Computed values

formula & space group & case & method & result & observed \\
\hline
Sr2RhF8 & C2/m & - & r2SCAN meta-GGA & avg. Bader vol. (Sr) 16.5 Å^3; avg. Bader vol. (Rh) 10.5 Å^3; avg. Bader vol. (F) 15.5 Å^3 & - \\
Eu2Re6S11 & R-3c & - & r2SCAN meta-GGA & net magnetization 0.74 μB/atom & - \\
TiTe3 & P21/m & - & r²SCAN+rVV10 & ρλ product along the least favorable axis 299 ×10⁻¹⁶ Ω m² & - \\
LaRh3BP & Cmcm & - & r2SCAN meta-GGA & ε_2 at 0.5 eV excluding the intraband (Drude) term 27; ε_2 at 0.75 eV excluding the intraband (Drude) term 33; ε_2 at 1 eV excluding the intraband (Drude) term 23; ε_2 at 1.25 eV excluding the intraband (Drude) term 22; ε_2 at 1.5 eV excluding the intraband (Drude) term 20; ε_2 at 2 eV excluding the intraband (Drude) term 18 & - \\
NpZrS4 & C2/m & - & r²SCAN+rVV10 & avg. Bader vol. (Np) 18.9 Å^3; avg. Bader vol. (Zr) 12.6 Å^3; avg. Bader vol. (S) 29.8 Å^3 & - \\
ZrRh6Ge3P & P-6m2 & - & r2SCAN meta-GGA & E_f -0.74 eV per atom & - \\
YCuZnGe2 & I-4m2 & - & r2SCAN meta-GGA & optical reflectivity R at 450 nm 52 %; optical reflectivity R at 550 nm 50 %; optical reflectivity R at 633 nm 50 %; optical reflectivity R at 650 nm 50 % & - \\
Y3ScAs4 & Cmmm & - & r2SCAN meta-GGA & real part ε_1 of the complex permittivity for 633 nm light 8.8; imaginary dielectric function ε_2(633 nm) 11 & - \\
Ba2InSbSe5 & Cmc21 & - & HSE06 hybrid DFT & calculated E_gap 1.48 eV & band gap 1.92 eV (powder) \\
TlSrCrCl6 & P-31c & - & r²SCAN+U+rVV10 shifted to the HSE06 gap & threshold energy for direct absorption of 1 per micrometer 3.22 eV; calculated E_onset − E_g 0.14 eV; threshold energy for direct absorption of 10 per micrometer 3.45 eV; direct absorption coefficient at 589 nm 0.00 per μm; ideal solar cell efficiency η (thickness L = 0.5 μm, direct absorption) 2.7 % & - \\
TlCmTe2 & R-3m & - & r²SCAN+rVV10 & electron DOS mass m_de 1.9 m_e; effective density of states in the conduction band at 300 K 6.4e+19 per cm³; energy difference from the first conduction band to the next with the same spin 0.25 eV; hole effective mass m_h* 0.30 m_e; hole DOS mass m_dh 0.30 m_e; effective valence band density of states (300 K) 4.1e+18 per cm³ & - \\
Ti4FePt5 & P4/mmm & - & r2SCAN meta-GGA & average volume per atom 15.4 Å^3/atom & - \\
Cs3Na(O2)4 & I-42m & - & r2SCAN meta-GGA & net magnetization 0.00 μB/atom & - \\
BaRuRhP2 & I-4m2 & - & r2SCAN meta-GGA & bulk modulus B_0 100 GPa & - \\
La4RhAsTe2 & P2/m & - & r²SCAN+rVV10 & volume magnetization μ_0M 0.019 T; spin polarization at E_F 14 % & - \\
RbH & Pm-3m & - & r2SCAN meta-GGA & effective mass of electrons 0.42 m_e & - \\
Ba5IrIn & C2/c & Mössbauer hyperfine parameters of 193Ir & r2SCAN meta-GGA & isomer shift at Ir nuclei with respect to a metallic Ir absorber 3.19 mm/s & - \\
Rh3P2 & P-4m2 & - & r2SCAN meta-GGA & Bader partial charge averaged over Rh sites 0.00 e; Bader partial charge averaged over P sites -0.01 e & - \\
La2Ni3Ge5 & Ibam & - & r2SCAN meta-GGA & CIELAB lightness 76; CIELAB red-green coordinate a* 0.00; b* 3; chroma C* 3 & - \\
HfFeCo & Imma & - & r2SCAN meta-GGA & ε_2 at 3 eV excluding the intraband (Drude) term 17; ε_2 at 5 eV excluding the intraband (Drude) term 7.5 & - \\
SrGa3Ge & I4mm & - & r2SCAN meta-GGA & N(E_F) 0.23 per eV per atom & - \\
Y(CO3)F & P-62m & - & r2SCAN meta-GGA & crystallographic density D_x 4.30 g/cm3 & - \\
SrMgPd & P-62m & - & r2SCAN meta-GGA & real part ε_1 of the complex permittivity for 633 nm light -11; imaginary dielectric function ε_2(633 nm) 7.6 & - \\
MgCoNi & Imma & - & r2SCAN meta-GGA & bulk modulus B_0 128 GPa & - \\